When HfZrO₄ in Cmmm (at 12 GPa) is calculated with r2SCAN meta-GGA, the calculated band gap is 4.34 eV.
We ran optB88-vdW on In₃GaSe₂S₂ in R3m (+3% uniaxial strain along [11-20]) and found that its calculated band gap is 0.23 eV.
When Zr2MoAu in Fm-3m (+1% biaxial strain in the (001) plane) is calculated with HISS, the calculated band gap is 0.00 eV.
When Ti₂FeIr₂PdAl₂ in P4̄m2 (-1% biaxial strain in the (001) plane) is calculated with DFT (PBEsol), the calculated band gap is 0.00 eV.
We ran QSGW on Ag2InBS4 in I-4 and found that its calculated band gap is 2.67 eV.
When Cs₂Al₂Sb₂S in C2/m is calculated with mBJ, the calculated band gap is 1.40 eV.
When CdB₂SiO₆ in R3̄ (on the lattice of CdB2GeO6) is calculated with HSE06 hybrid DFT, the calculated band gap is 5.52 eV.
We ran DSH on LiScPtSi in F4̄3m and found that its calculated band gap is 1.36 eV.
We ran HSE06 hybrid DFT on Y2PbSnO6 in R-3 and found that its calculated band gap is 4.39 eV.
When Mg₂C₃ in C2/m (+2.4% uniaxial strain along [001]) is calculated with DFT-LDA, the calculated band gap is 1.37 eV.
We ran HSE06 hybrid DFT on Zr3ZnC in Pm-3m and found that its calculated band gap is 0.00 eV.
When SbBiTeSe2 in Cm is calculated with RS-DDH, the calculated band gap is 0.77 eV. Experiment gives SbBiTeSe2 (tetradymite solid solution, R-3m) a band gap of 0.3 eV (77 K, scanning tunneling spectroscopy).
When HgTlAs₃O₆ in R3 is calculated with HSE06 hybrid DFT, the calculated band gap is 2.85 eV.
When KRbS in P6₃/mmc is calculated with HSE06 hybrid DFT, the calculated band gap is 2.83 eV.
When NiSi in P4/nmm is calculated with MS1, the calculated band gap is 0.00 eV. As measured, NiSi (Pnma) has a band gap of 0 eV (metallic, no gap).
When Sr₂MgCu in P4mm (on the lattice of Sr2MgAg) is calculated with rVV10, the calculated band gap is 0.00 eV.